With PET-OMat-S+D3(BJ) (machine-learned potential), we obtain for hexagonal In2TeSe (space group #187) a volume of 32.4 Å³/atom.
With TM, we obtain for tetragonal K2SeCl2Br4 (space group #87) (remark: doubtful) a hole mass (harmonic mean over directions) of 1.295 m_e.
Calculations on Sc4Te3Se (space group Cmmm) (Imma order with 42% unlike pairs) with MS-B86bl (remark: doubtful: it includes the strain energy of another functional's geometry) yield an energy relative to the Cmmm order of -0.478 meV/atom.
Calculations on rhombohedral ZrBiLaPbO6 (space group #146) with SevenNet-0 (machine-learned potential) (remark: without LO-TO splitting) yield a highest zone-center phonon of 580 cm-1.
Calculations on orthorhombic Al3Au5 (space group #65) with SCAN+rVV10 yield a density of states within about 0.2 eV of the Fermi level of 0.220 states/eV per atom.
Calculations on Li2HgSiS2Se2 (space group Ama2) with DFT (r2SCAN) yield a volume of 22.7 Å³/atom.
With DFT (r2SCAN), we obtain for rhombohedral GaIn3N4 (space group #166) (at 2.5 GPa) a volume of 11.7 Å³/atom.
Calculations on TiSe (space group Pnma) (-3.6% biaxial strain in the (001) plane) with DFT (r2SCAN) yield a lattice constant a of 6.233 Å, a lattice constant b of 3.355 Å, a lattice constant c of 6.442 Å, a density of 6.253 g/cm³, a mean distance to the nearest neighbour of 2.510 Å and a shortest distance from Ti to its first shell of neighbours of 2.510 Å. When TiSe (Pnma) is measured, a = 6.462, b = 3.494, c = 6.222 Å (X-ray diffraction, on the paper's own axes).